compound  theory  ΔE_f [eV per atom]  lab value
trigonal Ge₂Bi₂Te₅  rVV10  -0.17  formation enthalpy -210 kJ/mol (powder, 298 K, EMF of concentration cells)